DFT results

- MgMn2SnO6 [R3]: DFT-r2SCAN a-axis length 5.153 Å, length of lattice vector c 14.00 Å
- Hf2C [R-3m], (11-20) surface, 8.2 Å film: DFT-PBEsol density of states within about 0.2 eV of the Fermi energy 0.744 states/eV per atom
- InAl2P2As [Cm], (010) surface, 6.0 Å film: HSEsol computed band-gap energy 1.14 eV
- β-FeB [Pnma], (001) face, 4.0 Å thick film: DFT-r2SCAN total magnetic moment per atom 1.09 Bohr magnetons per atom
- Ni₃C (nickel carbide) [P6₃22], (112̄0) face, 4.5 Å thick film: r²SCAN+rVV10 (remark: doubtful: it includes the strain energy of another functional's geometry) E_surf 2.79 J m⁻²
- Mo₂MnCr₂Fe intermetallic [C2/m]: DFT-HSE06 density of states within about 0.4 eV of the Fermi energy 0.781 states/eV per atom
- FeIr₆Pt intermetallic [P4/mmm], neutral missing iridium atom (v(Ir)) (next to 8 Ir and 4 Pt), 32-atom simulation cell: rMS-RPBEl density of states within about 0.4 eV of the Fermi energy 1.078 states/eV per atom, spin polarization near E_F 12.52 %, total magnetic moment per cell 11.41 μB, largest local spin magnetic moment μ_spin 2.939 μB
- In₃Ga₅Sb₈ (indium gallium antimonide) [P3m1], neutral missing indium atom (v(In)) (site 3 of 3), 48-atom simulation cell, with respect to the elemental phases: r²SCAN+D4 defect formation enthalpy ΔH_f 2.04 eV
- HfH₂Se₂ [C2/m]: mBEEF directionally averaged hole effective mass (harmonic mean) 0.312 m_e
- BiAs₃ (bismuth arsenide) [R3̄m], (0001) face, 3.7 Å thick film: DFT-HSE06 VBM depth below vacuum 5.58 eV
- ZrTaSi, (001) film, about 7 Å thick (on the ordered crystal's own axes), with Hf for the outermost Zr: HSE03+SOC density of states within about 0.2 eV of the Fermi energy 0.462 states/eV per atom
- Zn₂InAl₃O₈ (zinc indium aluminum oxide) [R3̄m], neutral zinc-on-aluminum antisite (Zn(Al)), 28-atom simulation cell, with respect to the elemental phases: DFT-r2SCAN defect formation enthalpy ΔH_f 6.05 eV
- LaAg₂Al₂ intermetallic [P4/nmm], (100) face, 11.0 Å thick film: PET-MAD-S 1.6 (machine-learned potential) E_surf 1.23 J m⁻²
- ScCoFeGe2 [I-4m2], (100) surface, 5.8 Å film: DFT-r2SCAN (remark: doubtful: the cell isn't fully relaxed) computed band-gap energy 0.00 eV
- Ni3B [I-4], (100) surface, 8.3 Å film: DFT-r2SCAN work function φ 4.84 eV
- In₅AlN₅As [P1], zinc-for-indium substitution (Zn(In)) (site 3 of 5), on 1 of 10 sublattice sites: r²SCAN+D3(BJ) ΔE_sub 0.58 eV
- LiRuO₃ (lithium ruthenium oxide) [Pnma], (001) face, 10.0 Å thick film: HSEsol (remark: doubtful) electron affinity χ 5.89 eV
- CrSb₃SeS₇ [R3m]: mBEEF (remark: doubtful: it includes the strain energy of another functional's geometry) ΔE_f -0.30 eV/atom
- Ge₂SnF₈ [C2/m], free-standing 2D crystal, 2 layers thick: r²SCAN+rVV10 computed direct band gap 4.000 eV
- HfZr₃S₆ (hafnium zirconium sulfide) [C2/m], (010) face, 16.0 Å thick film: SevenNet-l3i5 (machine-learned potential) E_surf 0.47 J m⁻²
- MgO (magnesium oxide) [Ibam]: DFT (LDA) computed largest spacing between adjacent energy levels near the Fermi level 3.165 eV, computed HOMO-LUMO gap 3.165 eV; vs measured: MgO (rock salt, Fm-3m): band gap 7.83 eV
- TaMoSi (tantalum molybdenum silicide) [Pnma], (100) face, 10.2 Å thick film: vdW-DF2 work function φ 4.12 eV
- CoSn8 [P-62m], (10-10) surface, 20.8 Å film: vdW-DF3-opt1 work function φ 4.44 eV
- MgTaIr₂ intermetallic [P4/mmm], (110) face, 4.2 Å thick film: DFT (LDA) (remark: doubtful: it includes the strain energy of another functional's geometry) E_surf 2.54 J m⁻²
- MgHgTe2 [I-42d], (110) surface, 6.8 Å film: PET-OMAD-S (machine-learned potential) E_surf 0.26 J m⁻²
- Mg₆Sn₅Bi intermetallic [C2/m], neutral tin self-interstitial (Snᵢ), 24-atom simulation cell: DFT-r2SCAN largest host-atom relaxation distance 0.807 Å
- PtAg intermetallic, thin film exposing the (110) face, approx. thickness: 8 Å, orientation: {100} (parent cubic basis), substitution: Cu for outermost Ag: DFT-PBEsol work function φ 5.10 eV
- BeGaAlSe₄ (beryllium gallium aluminum selenide) [I4̄], neutral missing beryllium atom (v(Be)), 56-atom simulation cell: DFT-HSE06 mean outward displacement of first-shell atoms from the defect site -0.217 Å, largest host-atom relaxation distance 0.703 Å
- InGa₂As₂Sb [Cm], (010) face, 8.4 Å thick film: WC (remark: doubtful: it includes the strain energy of another functional's geometry) E_surf 0.58 J m⁻²
- Ni2Ag2Cu2Al9 [P3m1], neutral Al vacancy (site 6 of 9), 45-atom cell, from the pure elements: DFT-HSE06 (remark: doubtful: it includes the strain energy of another functional's geometry) defect formation enthalpy ΔH_f 1.50 eV
- Al₂O₃ (aluminum oxide) [Pbcn], tellurium-for-aluminum substitution (Te(Al)), doped with 6.25% tellurium: GW (G0W0 from r²SCAN) computed HOMO-LUMO gap 2.701 eV
- CaF2-type PtAl₂, (311) face, 3.6 Å thick film: DFT-PBEsol work function φ 4.30 eV